DFT results

[r2SCAN] corundum-type Ta₂Mg₄O₉: atomic volume = 11 Å3/atom; vs experiment: volume = 10.82 Å³/atom (diffraction)
[r2SCAN] Ca2AsN3 in Cmc21: atomic volume = 15 Å3/atom